At the r2SCAN+D3(BJ) level, monoclinic SSeSi (C2/m, no. 12) (-4.5% biaxial strain in the (001) plane) shows a frequency of the lowest Γ-point optical mode (negative values denote imaginary frequencies) of 66.22 cm⁻¹.
At the DFT-r2SCAN level, NbCu (P4/mmm) (remark: without LO-TO splitting) shows a highest optical phonon frequency at Γ of 237 cm⁻¹.
According to optB88-vdW, tetragonal Ag3La4Zn (P4/mmm, no. 123) (at 2 GPa) has a mean density of states in a window of roughly ±0.2 eV centred on EF of 1.056 states/eV per atom.
At the DFT-r2SCAN level, palmierite-type Ba3O8P2 shows an εs of 13.7.
At the DFT (LDA) level, trigonal Al2C2Ca (P-3m1, no. 164) shows a harmonic mean of the directional hole effective masses of 0.485 m₀, a Hill shear modulus of 120.3 GPa, a polycrystalline Young's modulus (Hill) of 279.9 GPa, a C11 of 324.6 GPa and a C12 of 68.14 GPa.
At the MACE-MPA-0 (machine-learned potential) level, SrMoF6 (I4/m) (+2% uniaxial strain along [110]) shows a frequency of the lowest Γ-point optical mode (negative values denote imaginary frequencies) of 26.33 cm⁻¹.
At the MACE-MPA-0 (machine-learned potential) level, Sr2Cd2SiGe (P4mm) shows a cell volume per atom of 26.5 Å³/atom.
At the DFT-PBEsol level, beta-triberyllium dinitride (+1.2% biaxial strain in the (0001) plane) shows a cell volume per atom of 6.9 Å³/atom. In experiments on unstrained Be3N2 (Ia-3), the volume is 6.75 Å³/atom (diffraction).
According to DFT-r2SCAN, orthorhombic AlBTa (Cmcm, no. 63) has a volumetric mass density of 9.732 g/cm3, a mean nearest-neighbour (NN) spacing of 2.227 Å, an a-axis length of 3.319 Å, a unit-cell parameter b of 14.58 Å, a cell parameter along the c axis of 3.085 Å and an average of the 6 shortest interatomic distances from the Ta site of 2.417 Å.
According to mBEEF, orthorhombic diarsenic triselenide (Pnma, no. 62) (on the lattice of As2S3) has a computed minimum direct energy gap of 1.047 eV. In experiments on unstrained As2Se3 (phase not stated), the smallest direct gap is 2.2 eV (single crystal, optical absorption and photoconduction).
At the r2SCAN+D3(BJ) level, monoclinic Pt2S2Se4Sn (C2/m, no. 12) shows a volumetric mass density of 7.437 g/cm3, a mean nearest-neighbour (NN) spacing of 2.464 Å, an a-axis length of 12.96 Å, a unit-cell parameter b of 3.707 Å, a cell parameter along the c axis of 8.428 Å and a conventional unit-cell parameter β of 101.4 °.
At the PBEsol on HSE06 bands+SOC level, rhombohedral BInPSb (R3m, no. 160) (remark: doubtful) shows a hole mobility along the c axis at 300 K of 369.6 cm²/Vs and a hole mobility along the stress direction at 300 K of 369.6 cm²/Vs.
At the DFT-PBEsol level, rhombohedral Cd4S7Zn3 (R3m, no. 160) shows a B0 of 67 GPa.
At the DFT-PBEsol level, tetragonal CaNNiP (P4/nmm, no. 129) shows a C33 of 283.6 GPa, a C44 of 77.78 GPa, an isotropic Poisson ratio (VRH) of 0.272, a longitudinal sound speed in the polycrystalline material of 7.060 km s⁻¹, an aggregate shear-wave velocity VS of 3.950 km s⁻¹ and a Debye temperature from elastic constants of 553.5 K.
According to DFT-PBEsol, rhombohedral Ag2F6HgMg (R-3, no. 148) has a me* of 0.44 m₀.
At the DFT-HSE06 level, rhombohedral ordered Ga0.4Sc0.6N (R3m, no. 160) shows a computed E_gap of 3.34 eV.
According to vdW-DF, tetragonal CaN4Si2Zn (I-4, no. 82) has a computed E_gap of 2.94 eV.
According to GFN1-xTB (tight binding), hexagonal titanium(III) nitride (P-62m, no. 189) (remark: without LO-TO splitting) has a highest optical phonon frequency at Γ of 538 cm⁻¹.
At the AM05 level, cubic Al2CuPd (Fm-3m, no. 225) shows a mean density of states in a window of roughly ±0.2 eV centred on EF of 0.201 states/eV per atom and a ⟨vF⟩ of 12.15 10⁵ m/s.
At the DFT-r2SCAN level, hexagonal AsGaLa2Pd2 (P-6m2, no. 187) shows a formation enthalpy of -1.11 eV per atom.
According to rVV10, orthorhombic nickel disilicide (Cmce, no. 64) has a cell volume per atom of 13.3 Å³/atom. Experimentally, NiSi2 (Fm-3m) has a volume of 13.17 Å³/atom (diffraction).
At the SevenNet-0 (machine-learned potential) level, tetragonal Al2Co3Si (P4/mmm, no. 123) shows a frequency of the lowest Γ-point optical mode (negative values denote imaginary frequencies) of 131.7 cm⁻¹.
At the DFT-HSE06 level, tetragonal AsCuGa2Se2 (I-4m2, no. 119) (on the lattice of CuGa2AsTe2) shows a computed minimum direct energy gap of 0.318 eV.
According to vdW-DF3-opt2, trigonal GeSi4Sn (P3m1, no. 156) has a cell volume per atom of 22.9 Å³/atom.